{"compound": "B3N2As", "space_group": "P3m1", "method": "HISS", "electronic density of states near the Fermi level (within about 0.2 eV) [states/eV per atom]": 0.032}
{"compound": "ScTiRh", "space_group": "P4/nmm", "method": "DFT (LDA)", "electronic density of states near the Fermi level (within about 0.2 eV) [states/eV per atom]": 0.937}
{"compound": "MgRhGa", "space_group": "P-62m", "method": "DFT (r2SCAN)", "electronic density of states near the Fermi level (within about 0.2 eV) [states/eV per atom]": 0.358}
{"compound": "Pt3Cu", "space_group": "I4/mmm", "method": "hybrid DFT (HSE06)", "electronic density of states near the Fermi level (within about 0.2 eV) [states/eV per atom]": 0.911, "average v_F [10⁵ m/s]": 3.415}
{"compound": "ruthenium monosilicide", "space_group": "Pnma", "system": "keeping the PtSi lattice", "method": "r2SCAN+SOC", "electronic density of states near the Fermi level (within about 0.2 eV) [states/eV per atom]": 0.838}
{"compound": "HfVInN", "space_group": "P-3m1", "system": "keeping the HfTiInN lattice", "method": "r2SCAN+D3(BJ)-ATM", "electronic density of states near the Fermi level (within about 0.2 eV) [states/eV per atom]": 0.476}
{"compound": "LaPt2Zn3", "space_group": "P6/mmm", "method": "MS-PBEl", "electronic density of states near the Fermi level (within about 0.2 eV) [states/eV per atom]": 0.423}
{"compound": "WCu5Al4", "space_group": "P4/mmm", "method": "DFT (r2SCAN)", "electronic density of states near the Fermi level (within about 0.2 eV) [states/eV per atom]": 0.223}
{"compound": "LaRuRhP2", "space_group": "I-4m2", "method": "DFT (PBEsol)", "electronic density of states near the Fermi level (within about 0.2 eV) [states/eV per atom]": 0.442, "Hill shear modulus [GPa]": 61.59, "VRH Young's modulus [GPa]": 158.9, "C11 [GPa]": 283.8, "C12 [GPa]": 124.5, "C13 [GPa]": 81.55}
{"compound": "Mg3La", "space_group": "Pm-3m", "method": "DFT (LDA)", "electronic density of states near the Fermi level (within about 0.2 eV) [states/eV per atom]": 1.119, "average v_F [10⁵ m/s]": 3.160}
{"compound": "GaSnSb", "space_group": "P-3m1", "method": "DFT (PBEsol)", "electronic density of states near the Fermi level (within about 0.2 eV) [states/eV per atom]": 0.051}
{"compound": "Nb5Ni", "space_group": "Cmmm", "system": "+1% biaxial strain in the (001) plane", "method": "DFT (PBEsol)", "electronic density of states near the Fermi level (within about 0.2 eV) [states/eV per atom]": 1.006, "ΔE vs. the undeformed cell [meV per atom]": 2.902, "mean in-plane stress σ_∥ (positive = tensile) [GPa]": 2.686}
{"compound": "AgLaSn", "space_group": "P4/nmm", "method": "r2SCAN-L", "electronic density of states near the Fermi level (within about 0.2 eV) [states/eV per atom]": 0.313}
{"compound": "TiPd2Zn3", "space_group": "P4mm", "method": "DFT (PBEsol)", "electronic density of states near the Fermi level (within about 0.2 eV) [states/eV per atom]": 0.537, "spin polarization near E_F [%]": -5.71, "Hill shear modulus [GPa]": 32.98, "VRH Young's modulus [GPa]": 91.84, "C11 [GPa]": 152.4, "C12 [GPa]": 147.7}
{"compound": "tetrapalladium sulfide", "space_group": "P-42_1c", "system": "uniaxially strained by +3.6% along [100], zero transverse strain", "method": "DFT (r2SCAN)", "electronic density of states near the Fermi level (within about 0.2 eV) [states/eV per atom]": 0.533, "ΔE vs. the undeformed cell [meV per atom]": 12.32, "axial stress under uniaxial loading (tensile positive) [GPa]": 6.919}
{"compound": "HfIrPdIn", "space_group": "F-43m", "method": "DFT (LDA)", "electronic density of states near the Fermi level (within about 0.2 eV) [states/eV per atom]": 0.585, "average v_F [10⁵ m/s]": 4.749}
{"compound": "LaScNi2Sn2", "space_group": "P-3m1", "system": "applied [11-20]–[0001] shear of +0.75%", "method": "DFT (r2SCAN)", "electronic density of states near the Fermi level (within about 0.2 eV) [states/eV per atom]": 0.428, "ΔE vs. the undeformed cell [meV per atom]": 0.175, "τ_shear [GPa]": 0.358}
{"compound": "Cu4Si", "space_group": "Im-3m", "method": "DFT (PBEsol)", "electronic density of states near the Fermi level (within about 0.2 eV) [states/eV per atom]": 0.260, "Hill shear modulus [GPa]": 41.55, "VRH Young's modulus [GPa]": 110.8, "C11 [GPa]": 140.5, "C12 [GPa]": 96.61, "C44 [GPa]": 63.64}
{"compound": "CaAgGe", "space_group": "P63/mmc", "method": "DFT (LDA)", "remark": "doubtful", "electronic density of states near the Fermi level (within about 0.2 eV) [states/eV per atom]": 0.511}
{"compound": "CaMn2P2", "space_group": "P-3m1", "system": "ε_[0001] = -1.5%, uniaxial", "method": "TPSS", "electronic density of states near the Fermi level (within about 0.2 eV) [states/eV per atom]": 0.607, "spin polarization near E_F [%]": 15.77, "largest on-site spin moment [μ_B]": 2.131, "expt.": "CaMn2P2 (P-3m1): ordered moment = 4.2 μB (for Mn, give or take 0.5, at a low temperature, by neutron diffraction, on a single crystal)"}
{"compound": "IrAg2CuAl4", "space_group": "P3m1", "system": "ε_[11-20] = +1.6%, uniaxial", "method": "vdW-DF-cx", "electronic density of states near the Fermi level (within about 0.2 eV) [states/eV per atom]": 0.238}
{"compound": "La3AlS", "space_group": "Pm-3m", "system": "keeping the La3ScS lattice", "method": "r2SCAN-L", "electronic density of states near the Fermi level (within about 0.2 eV) [states/eV per atom]": 0.654}
{"compound": "SrAgIn", "space_group": "Imm2", "method": "HSE12s", "electronic density of states near the Fermi level (within about 0.2 eV) [states/eV per atom]": 0.457}
{"compound": "Y2IrGa3", "space_group": "Cm", "method": "DFT (PBEsol)", "electronic density of states near the Fermi level (within about 0.2 eV) [states/eV per atom]": 0.561, "Hill shear modulus [GPa]": 46.74, "VRH Young's modulus [GPa]": 121.3, "unscreened plasma energy averaged over polarisation directions [eV]": 3.870, "orientationally averaged ρλ figure of merit [10⁻¹⁶ Ω m²]": 15.52, "Hill-averaged Poisson ratio": 0.298}
{"compound": "MgNi3S4", "space_group": "P-43m", "system": "keeping the MnNi3S4 lattice", "method": "r2SCAN+rVV10", "electronic density of states near the Fermi level (within about 0.2 eV) [states/eV per atom]": 0.762}
{"compound": "Ti2HfMoC4", "space_group": "P2/m", "system": "keeping the Ti2WMoC4 lattice", "method": "r2SCAN-L", "electronic density of states near the Fermi level (within about 0.2 eV) [states/eV per atom]": 0.355}
{"compound": "VCrIr3Mn3", "space_group": "P-6m2", "system": "ε_[11-20] = -1%, uniaxial", "method": "DFT (r2SCAN)", "electronic density of states near the Fermi level (within about 0.2 eV) [states/eV per atom]": 1.262, "ΔE vs. the undeformed cell [meV per atom]": 1.580, "axial stress under uniaxial loading (tensile positive) [GPa]": -4.217}
{"compound": "SrCa3Ge4", "space_group": "Cm", "system": "-1% uniaxial strain along [100]", "method": "OFR2", "electronic density of states near the Fermi level (within about 0.2 eV) [states/eV per atom]": 0.387}
{"compound": "AuCd-type MoIr", "system": "ε_[001] = -1%, uniaxial", "method": "MVS", "electronic density of states near the Fermi level (within about 0.2 eV) [states/eV per atom]": 0.644, "average v_F [10⁵ m/s]": 6.111}
{"compound": "Heusler ZrPd2Al", "system": "+1% (001) biaxial strain", "method": "SCAN", "electronic density of states near the Fermi level (within about 0.2 eV) [states/eV per atom]": 0.623, "average v_F [10⁵ m/s]": 4.413, "ΔE vs. the undeformed cell [meV per atom]": 0.970, "mean in-plane stress σ_∥ (positive = tensile) [GPa]": 1.233}
{"compound": "CaCo2Si2", "space_group": "I4/mmm", "system": "ε_biax = +2.4% in the (001) plane, all other strains zero", "method": "BEEF-vdW", "electronic density of states near the Fermi level (within about 0.2 eV) [states/eV per atom]": 0.564, "ΔE vs. the undeformed cell [meV per atom]": 14.67, "mean in-plane stress σ_∥ (positive = tensile) [GPa]": 6.087}
{"compound": "Zr2CN", "space_group": "Pmmn", "method": "DFT (PBEsol)", "electronic density of states near the Fermi level (within about 0.2 eV) [states/eV per atom]": 0.215}